DFT results

formula	space group	system	functional	remark	result	observed
Cu2Ta	I4/mmm, no. 139	-	r2SCAN+SOC	-	volume per atom 13.7 Å3/atom	-
SnInCaH	P3m1, no. 156	-	r2SCAN	-	mh* (harmonic average over directions) 0.114 m0	-
InAuS2	Pmn2_1, no. 31	-	PET-OMAD-S (machine-learned potential)	-	volume per atom 24.3 Å3/atom	-
YZnAsS	R-3m	on the lattice of YZnPS	rVV10	-	calculated smallest direct gap 0.839 eV	-
InAuNiPd	Pmmm, no. 47	ε_biax = -3% in the (001) plane	rev-vdW-DF2	-	electronic density of states near the Fermi level (within about 0.2 eV) 0.292 states/eV per atom; elastic strain energy 20.80 meV per atom; direction-averaged in-plane stress σip (positive for tension) -7.475 GPa	-
As4O2SeS3	P1, no. 1	-	r2SCAN+D3(BJ)	-	volume per atom 21.2 Å3/atom	-
Cs2K2Cd4As3P	Cm	-	PET-MAD-S 1.6 (machine-learned potential)	-	bulk modulus 30 GPa	-
InCuNi2	P4/mmm, no. 123	-	PBEsol	-	θD from elastic constants 387.0 K	-
CdPb3Te4	P4/mmm, no. 123	-	r2SCAN	-	formation energy from the elements -0.46 eV atom⁻¹	-
ordered In0.25Ga0.25Al0.5N	I-4, no. 82	ε_biax = +1.5% in the (001) plane	r2SCAN	-	lattice parameter a 4.638 angstrom; lattice parameter c 8.880 angstrom; theoretical density 5.121 g/cc; mean nearest-neighbour distance 1.939 angstrom; shortest N–neighbor distance in the first coordination shell 1.893 angstrom; longest center-to-vertex distance in the N coordination polyhedron 2.147 angstrom	-
HgBiP	P3m1	-	PET-OMAD-S (machine-learned potential)	-	formation energy from the elements 0.09 eV atom⁻¹	-
CuC2NH2Br	P-1, no. 2	-	PBEsol+D3	-	volume per atom 12.7 Å3/atom	volume = 13.89 Å³/atom (120 K, diffraction)
GaHg2AgSe3S	Cm, no. 8	-	HSE06	-	formation energy from the elements -0.44 eV atom⁻¹	-
Al4NiGe	P4/mmm, no. 123	-	HSE06	-	bulk modulus 97 GPa	-
Cs2LiGaCl6	Fm-3m	at 1 GPa	HSE12s	-	calculated band gap 4.28 eV	-
AlZnCuTi	Pmmm, no. 47	with the lattice vectors of TiAuZnAl	BLYP	-	electronic density of states near the Fermi level (within about 0.2 eV) 0.893 states/eV per atom; Fermi velocity averaged over the Fermi surface 3.091 10⁵ m/s	-
Al6NiCo3Ti2	I4mm, no. 107	external pressure of 6 GPa	HSE06	-	electronic density of states near the Fermi level (within about 0.4 eV) 0.325 states/eV per atom	-
CdIn2F4	I4/mmm, no. 139	-	vdW-DF2	-	lowest optical phonon frequency at Γ (imaginary shown as negative) 42.42 cm⁻¹	-
ordered Mg0.75Cd0.25Te	P-43m, no. 215	external pressure of 4 GPa	PBEsol	-	volume per atom 30.8 Å3/atom	-
CoZr2Si2	C2/m, no. 12	uniaxial [100] strain of -2%	PET-OMat-S (machine-learned potential)	without LO-TO splitting	highest-frequency Γ mode without LO–TO splitting 411 cm⁻¹	-
Ge13C	I-4m2	+1% biaxial strain in the (001) plane	r2SCAN	-	volume per atom 21.4 Å3/atom	-
Y2B	R-3m	on the lattice of Y2C	r2SCAN	-	mean nearest-neighbour distance 2.571 angstrom; avg. NN distance at the B site (6 neighbors) 2.571 angstrom	-
BiLu2Te	R-3m, no. 166	-	SevenNet-l3i5 (machine-learned potential)	-	bulk modulus 47 GPa	-
Sc2HfPt2	P-3m1	-	BLYP	-	formation energy from the elements -1.10 eV atom⁻¹	-